Simulation summary

Within DFT-HSE06, monoclinic KH2PO3S in Cm is found to have a calculated smallest direct gap of 6.000 eV.
Within PET-OMat-S (machine-learned potential), orthorhombic Au3Zn2Al in Cmmm (at 2.5 GPa) is found to have a volume of 15.9 Å³/atom.
W2B in I4/mcm was studied in SCAN+rVV10, where its volume equals 12.1 Å³/atom. Experiment gives it a volume of 12.26 Å³/atom (diffraction).
Within DFT-PBEsol, hexagonal ZnNb2B6 in P6/mmm is found to have a calculated band gap of 0.00 eV.
Within PET-OMat-S (machine-learned potential), hexagonal Zr5C2N3 in P-6m2 is found to have a shear modulus (Hill average) of 61.76 GPa, a Young's modulus (Hill average) of 168.0 GPa, an elastic constant C11 of 337.1 GPa, an elastic constant C12 of 134.3 GPa, an elastic constant C13 of 85.56 GPa and an elastic constant C33 of 528.7 GPa.
rhombohedral In3GaSbAs3 in R3m was studied in r2SCAN+D4 (remark: doubtful: the gap is so narrow that the bands may be crossed or inverted), where its calculated smallest direct gap equals 0.026 eV.
Hf2CN4 in P-3m1 (+2% uniaxial strain along [0001]) was studied in DFT-HSE06, where its volume equals 12.3 Å³/atom.
LaYCu2O2Te2 in P4mm was studied in TASK (remark: doubtful), where its mean electron mass equals 0.45 m_e.
Within DFT-HSE06, tetragonal ZrInSe in P4/nmm is found to have a calculated band gap of 0.00 eV.
hexagonal SrAg5 in P6/mmm was studied in DFT (LDA), where its volume equals 20.2 Å³/atom. Experiment gives it a volume of 21.47 Å³/atom (diffraction).
Within MACE-MPA-0 (machine-learned potential), trigonal Pb6STe5 in P-3m1 (remark: without LO-TO splitting) is found to have a top optical phonon of 202 cm-1.
trigonal In3AlN3P in P3m1 was studied in DFT-PBEsol, where its volume equals 16.5 Å³/atom.